Simulation summary

## Ga4LiZn5 (R-3m)
DFT (r2SCAN) results
D_calc: 6.378 g/cm³
avg. NN distance rNN: 2.699 angstrom
unit-cell parameter a: 2.962 angstrom
c lattice constant: 62.96 angstrom
average Li-site bond length (12 nearest neighbors): 2.857 angstrom

## Al2In2Li4S5Se3 (P1)
DFT (PBEsol) results
remark: doubtful
direction-averaged hole mass mh (harmonic mean): 0.673 m0

## Cs2UBr6 (Fm-3m)
DFT (r2SCAN) results
mean atomic volume: 39.1 Å³ per atom

## CrNbTaTiW4 (R-3m), R-3m order with 0% unlike pairs
DFT (r2SCAN) results
mean atomic volume: 15.8 Å³ per atom

## Al4Mn3Ni (C2/m)
DFT (PBEsol) results
mean atomic volume: 12.2 Å³ per atom

## F5GaZn (Immm), +3% uniaxial strain along [100]
DFT (r2SCAN) results
direction-averaged hole mass mh (harmonic mean): 1.780 m0
stress along the uniaxial loading direction (positive for tension): 5.841 GPa

## InNi2 (Pnma)
DFT (r2SCAN) results
D_calc: 9.493 g/cm³
avg. NN distance rNN: 2.552 angstrom
unit-cell parameter a: 5.303 angstrom
b-axis lattice constant: 3.932 angstrom
c lattice constant: 7.792 angstrom
average Ni-site bond length (12 nearest neighbors): 2.676 angstrom

## hafnium germanate (HfGeO4) (Cmmm)
hybrid DFT (HSE06) results
compression modulus: 244 GPa
experiment: HfGeO4 (I41/a): bulk modulus = 242 GPa (high-pressure angle-dispersive powder X-ray diffraction)